In the lab, LiZnN (F-43m) shows a formation enthalpy of -137 kJ/mol, or -0.475 eV/atom (powder, high-temperature oxide melt drop solution calorimetry). the RPA on formation and cohesion (on r2SCAN's orbitals) predicts that LiZnN (lithium zinc nitride) (No. 216) has an ACFDT-RPA formation energy of -0.39 eV atom⁻¹ and a cohesive energy E_coh from ACFDT-RPA of 2.83 eV atom⁻¹. r2SCAN+rVV10 gives a (010) slab of perovskite NaZnF₃ (remark: from the mean of two faces 0.9 eV apart; about 0.6 eV more on a face of like energy) a semi-local DFT electron affinity (EA) of 2.36 eV and a semilocal ionization energy of 6.99 eV. r2SCAN+rVV10 gives In₂₆AlP₂₇ (indium aluminum phosphide) (No. 216) a net spin moment of 0.00 μB/atom. r2SCAN predicts that Ti₃GeO₈ (No. 21) has a ΔH_f of -2.92 eV atom⁻¹. r2SCAN predicts that SrLa4Si3O13 (P-3) has an incompressibility of 124 GPa. DD-RSH-CAM predicts that Mg₃Si₄O₁₀(O₂) (No. 9) has a theoretical E_g of 9.23 eV. r2SCAN+rVV10 gives Ag₂BeSnS₄ (silver beryllium tin sulfide) (No. 121) a ΔH_f of -0.51 eV atom⁻¹. r2SCAN+rVV10 predicts that ZrGeO₃ (No. 148) has an incompressibility of 43 GPa. r2SCAN predicts that Mg2InTaO6 (R3) has a crystallographic density D_x of 6.53 g/cm³, an E_compound − E_competing phases of 21 meV atom⁻¹ and a cohesive energy (E_coh) of 5.85 eV atom⁻¹. r2SCAN predicts that CaGeN (R-3m) has an atomic volume of 18.1 A^3/atom. r2SCAN gives Mg₂Co₅B₄ (magnesium cobalt boride) (No. 55) an incompressibility of 209 GPa. r2SCAN+rVV10 gives the (10-11) surface of MgZn2As2 (P-3m1) a semilocal ionization energy of 4.15 eV and a semi-local DFT electron affinity (EA) of 3.59 eV. r2SCAN predicts that intermetallic MnIr₃ (No. 139) has a current spin polarisation (positive for majority spin) of 0.00 %, a minimum plasma energy ħω_p over all directions of 3.61 eV, a largest principal value of the plasma frequency tensor of 5.89 eV, a ρλ of 8.3 10⁻¹⁶ Ω m², a resistivity–mean free path product along the most favorable axis of 6.8 10⁻¹⁶ Ω m² and a ρλ along the worst axis of 14.9 10⁻¹⁶ Ω m². r2SCAN gives intermetallic MnGaAl₂ (No. 139) a net spin moment of 0.00 μB/atom. r2SCAN gives intermetallic BaAg₃Al₂ (No. 63) an atomic volume of 22.4 A^3/atom. r2SCAN gives Na₂UTiO₆ (sodium uranium titanium oxide) (No. 146) a shear modulus μ of 28 GPa and a tensile modulus of 75 GPa. r2SCAN predicts that a (111̄) slab of SrLaMgRuO₆ (No. 7) (remark: may be polar) has an E_surf of 1.45 J m-2. r2SCAN predicts that V₅Si₄ (vanadium silicide) (No. 62) has a shear modulus μ of 96 GPa and a tensile modulus of 240 GPa. r2SCAN+rVV10 gives HgZn₃S₄ (mercury zinc sulfide) (No. 121) a net spin moment of 0.00 μB/atom. r2SCAN predicts that a (130) slab of NaCu₇Ga₈O₁₆ (sodium copper gallium oxide) (No. 12) has an E_surf of 0.92 J m-2. PBEsol predicts that Sc₄InN₃ (scandium indium nitride) (No. 194) has a theoretical E_g of 0.00 eV. r2SCAN predicts that Hf2CuGe4 (Cmcm) has an incompressibility of 127 GPa. the study of a defect in HSE06 (with r2SCAN's lattice and size correction) predicts that Cr on the Zr site in Hf₇ZrO₁₆ (hafnium zirconium oxide) (No. 2) has a donor level below the CBM (HSE06) of 4.88 eV, a defect acceptor ionization energy E_A − E_V calculated with HSE06 of 1.46 eV and a distance of the deepest charge transition level from the closer band edge, calculated with HSE06 of 1.46 eV. As measured, Al2S3 (P61) has a formation enthalpy of -172.9 kcal/mol, or -1.5 eV/atom (298 K, combustion microbomb calorimetry). r2SCAN+rVV10 predicts that Al2S3 (R-3c) has a ΔH_f of -1.24 eV atom⁻¹. HSE06 gives Bi24NbAs7S48 (P1) a theoretical minimum direct band gap of 1.48 eV. HSE06 predicts that Li₂Sn₂S₃ (lithium tin sulfide) (No. 12) has a theoretical minimum direct band gap of 1.58 eV. r2SCAN+rVV10 predicts that the (0001) surface of Ba2CuO2Cl (R-3m) has an E_surf of 0.59 J m-2. learned potential, on a structure that it relaxed and DFT didn't predicts that a (100) slab of NiFeV₄O₁₂ (nickel iron vanadium oxide) (No. 5) (slab: large) has an E_ads of CO (MLIP energy and geometry, no DFT relaxation) of -0.729 eV. r2SCAN gives intermetallic Ho₂AuZn₁₆ (No. 160) (remark: 4f moments left out) a net spin moment of 0.00 μB/atom. r2SCAN predicts that LaMnRuGe₂ (lanthanum manganese ruthenium germanide) (No. 119) has an atomic volume of 18.8 A^3/atom. r2SCAN gives a neutral La vacancy in LaBiSe (P4/nmm) a total magnetic moment change ΔM upon vacancy formation of 0.00 Bohr magnetons. the study of a defect in HSE06 (with r2SCAN's lattice and size correction) gives N vacancy in MgMoN2 (P63/mmc) a defect acceptor ionization energy E_A − E_V calculated with HSE06 of 0.43 eV, an energy distance from the anion vacancy's deepest charge transition level to the closer band edge with the HSE06 hybrid functional of 0.43 eV and a donor level below the CBM (HSE06) of 1.05 eV.